- Bi₃SbTe₆ (R3m), +0.5% biaxial strain in the (001) plane: PBE+D3(BJ) average volume per atom 33.2 Å3/atom
- alpha-lead(II) fluoride, -1% biaxial strain in the (010) plane: SevenNet-0 (machine-learned potential) average volume per atom 16.6 Å3/atom; vs experiment: unstrained PbF2 (Pnma): volume 15.91 Å³/atom (diffraction)
- Si₂CGe (I-42d), +2% biaxial strain in the (001) plane: r²SCAN average volume per atom 15.3 Å3/atom
- ordered Hf₀.₇₅Zr₀.₂₅O₂ (P-4m2), at 6 GPa: PET-OMat-S (machine-learned potential) average volume per atom 11.0 Å3/atom
- L11 NiCu (R-3m), at 3 GPa: EAM (force field) average volume per atom 11.2 Å3/atom
- Ti₂LaKO₆ (Amm2): GGA-PBE average volume per atom 12.3 Å3/atom
- TiGeSiO₆ (P2), -1.2% uniaxial strain along [001]: r²SCAN average volume per atom 16.6 Å3/atom
- ordered InSb₀.₇₅As₀.₂₅ (P-43m): PET-OMat-S (machine-learned potential) average volume per atom 34.8 Å3/atom
- MgZn2O3 (Cmc21): RPBE average volume per atom 12.8 Å3/atom
- NbFePb₂O₆ (P4/mmm), +1% uniaxial strain along [001]: GGA-PBE (remark: not the ground state) average volume per atom 13.1 Å3/atom
- ordered YBiSe₁.₅Te₁.₅ (Cm), -3% biaxial strain in the (100) plane: r2SCAN+D3(BJ) average volume per atom 30.2 Å3/atom
- LuNbO4 (P-4m2), at 16 GPa: MACE-MPA-0 (machine-learned potential) average volume per atom 10.5 Å3/atom